crystal; symmetry; case; observed; method; remark; result
Rh₃Nb; Pm3̄m; -3% isotropic strain within the (111) plane; -; LDA; -; lowest ω_opt(Γ) (< 0 if imaginary) 152.6 cm^-1
Ir₂TaTi; Pm; -; -; HSE06; -; calculated band-gap energy 0.00 eV
BGa₃Al₄N₈; P3m1; -; -; PBEsol; -; "C13 107.6 GPa; C33 421.6 GPa; C44 95.10 GPa; Poisson's ratio from the Hill-averaged bulk and shear moduli 0.344; estimated Vickers hardness (empirical correlation) 10.82 GPa; polycrystalline longitudinal sound velocity 8.226 km s⁻¹"
Li₃PS₄; I4̄2m; -; -; evGW0@r2SCAN; -; calculated direct gap E_g,dir 5.180 eV
Sn2GeSi; I212121; -; -; HSE06; doubtful: the gap is so narrow that the bands may be inverted; directionally averaged hole effective mass (harmonic mean) 0.056 m_e
TiSn3S6Se2; R-3m; -; -; GW (G0W0 from r2SCAN); -; calculated direct gap E_g,dir 1.318 eV
SiC; Imm2; at p = 16 GPa; SiC (R3m) at ambient pressure: volume = 10.33 Å³/atom (diffraction); r²SCAN; -; V/N 10.5 Å³ per atom
Bi₂Mg₄AsPO₁₂; Amm2; at p = 3 GPa; -; r²SCAN; -; "lowest ω_opt(Γ) (< 0 if imaginary) -37.13 cm^-1; direction-averaged optical dielectric constant 3.415; direction-averaged n(0) 1.848"
Mo₃NbZr₂; R3̄m; -; -; PBEsol; without LO-TO splitting; top zone-centre optical mode 329 cm^-1
AlPt₅P; P4/mmm; -; -; OFR2; -; density of electronic states g(E) within roughly 0.2 eV on either side of the Fermi level 0.145 states/eV per atom
SnInLaY; F4̄3m; -; -; PBEsol; -; "density of electronic states g(E) within roughly 0.2 eV on either side of the Fermi level 0.872 states/eV per atom; Fermi-surface average of v_F 3.963 10⁵ m/s; intraband plasma frequency ω_p (isotropic average) 4.362 eV; mean ρ_0 × λ over crystal directions 15.32 10⁻¹⁶ Ω m²"
PbAgP; R3m; -; -; HSE06; -; heat of formation 0.20 eV per atom
Pt₃PdHf₄Ge₄; P4̄3m; -; -; AM05; -; V/N 18.7 Å³ per atom
AgAu₂; Immm; -; -; LDA; -; V/N 16.6 Å³ per atom
PtTa₅; Cmmm; -; -; WC; -; V/N 17.2 Å³ per atom
Zr3CuAu2Ga3Sn3; P-1; -2% biaxial strain in the (010) plane; -; PET-MAD-S 1.6 (machine-learned potential); -; V/N 18.3 Å³ per atom
TiPb₂F₈; C2/m; -; -; HSE06+BSE; -; "binding energy of the lowest zero-momentum exciton 1.189 eV; optical gap (lowest bright exciton) 3.285 eV; BSE refractive index at 589 nm 1.879"
D022 VAl3; I4/mmm; -0.5% biaxial strain in the (110) plane; -; HISS; -; V/N 14.1 Å³ per atom
PtCuMnSc; F4̄3m; -; -; LDA; -; heat of formation -0.30 eV per atom
Zn₃Zr₄Ti; P4/mmm; -; -; PET-OMat-S (machine-learned potential); -; heat of formation -0.20 eV per atom
FeCN2; R-3m; -; FeCN2 (P63/mmc): volume = 10.87 Å³/atom (293 K, diffraction); PBEsol; -; V/N 9.6 Å³ per atom
NaNCO; R3m; at 7.5 GPa; -; HSE06@PBE; -; calculated band-gap energy 6.16 eV
In₂SiO₅; Cmcm; -; -; PET-OMAD-S (machine-learned potential); -; V/N 12.2 Å³ per atom
TaKAs₂; I4̄2d; ε_biax = +1.6% in the (001) plane, all other strains zero; -; evGW@r2SCAN; -; calculated band-gap energy 1.16 eV
In3Ga3NPSb4; Pmm2; -; -; HSE06; -; density of electronic states g(E) within roughly 0.4 eV on either side of the Fermi level 0.085 states/eV per atom
ZnAg₂SiO₄; Pc; under uniaxial strain of +0.5% in the [001] direction; -; HSE12; -; calculated band-gap energy 2.75 eV
ordered Cd₀.₆Zn₀.₄Se₀.₆S₀.₂Te₀.₂; Cm; under uniaxial strain of -1% in the [010] direction; -; PBEsol; -; lowest ω_opt(Γ) (< 0 if imaginary) 30.39 cm^-1
ScYO₄; Cm; -; -; PBEsol; -; "directionally averaged hole effective mass (harmonic mean) 1.827 m_e; isotropic shear modulus μ (Hill approximation) 73.27 GPa; Hill-averaged Young's modulus 192.3 GPa; Poisson's ratio from the Hill-averaged bulk and shear moduli 0.312; polycrystalline longitudinal sound velocity 7.513 km s⁻¹"
Al₂InAs₃; I4̄m2; -; -; PBEsol; -; V/N 24.6 Å³ per atom
SiS; Cmc2₁; +3% isotropic strain within the (010) plane; -; HSE06+D3(BJ); -; "E_strain 15.61 meV/atom; mean in-plane stress σ_∥ (positive = tensile) 3.776 GPa"
Sc₃GeSe₂; Immm; under uniaxial strain of +1.5% in the [100] direction; -; PBEsol; without LO-TO splitting; top zone-centre optical mode 257 cm^-1
AlAgCl₃Br; P1; -; -; PBEsol; -; V/N 29.2 Å³ per atom